First-principles data

compound	space group	case	theory	remark	result	experimental value
S5SeZn6	#156	-	HSE06	-	calculated minimum direct band gap 2.810 eV	-
AgAlCuPt	#47	-	PBE	-	volume 14.9 A^3/atom	-
Se	#152	-	LDA	-	volume 23.0 A^3/atom	volume 27.26 Å³/atom (diffraction)
Hg2STe	#115	-	PBEsol	-	unit cell dimension a 4.395 Å; lattice parameter c 6.184 Å; density 7.797 g/cm³; mean NN distance 2.643 Å; minimum first-shell coordination distance d_min of Hg 2.595 Å; maximum distance from Hg to its first-shell neighbors 2.785 Å	-
In3PSb2	Imm2	+1.5% uniaxial strain along [100]	PBEsol	-	volume 31.5 A^3/atom	-
CuAu-ordered GaAlAs2	P-4m2	+1% uniaxial strain along [001]	LDA	doubtful	static relative permittivity 13.4	-
Li2O3Ti	#71	shear strain of +2.25% between the [001] and [100] directions	PBEsol	-	lowest q = 0 optical phonon frequency ν_opt (minus sign if imaginary) -176.3 cm⁻¹; orientationally averaged electronic relative permittivity ε_r,∞ 5.447; directionally averaged long-wavelength refractive index 2.334	-
Ga3LuO6	#8	-	PBE+D3(BJ)	-	calculated band gap E_g 2.15 eV	-
AlCuO2	#99	-	LDA	-	mean density of states in a window of roughly ±0.2 eV centred on E_F 0.282 states/eV per atom; Fermi velocity averaged over the Fermi surface 1.770 10⁵ m/s	-
SrAl2SnO6	R32	-	LDA	doubtful: it includes the strain energy of another functional's geometry	ΔH_f -3.03 eV atom⁻¹	-
CrS2Se2Ta	#156	-	rev-vdW-DF2	-	calculated band gap E_g 0.00 eV	-
F12MnSb2	-	atomically thin sheet, -0.75% in-plane uniaxial strain perpendicular to the shortest lattice vector	r2SCAN	-	unit cell dimension a 5.123 Å; lattice parameter b 5.513 Å; mean NN distance 1.910 Å; separation of the outermost nuclei along the surface normal 7.410 Å; minimum first-shell coordination distance d_min of Mn 2.109 Å; maximum distance from Mn to its first-shell neighbors 2.114 Å	-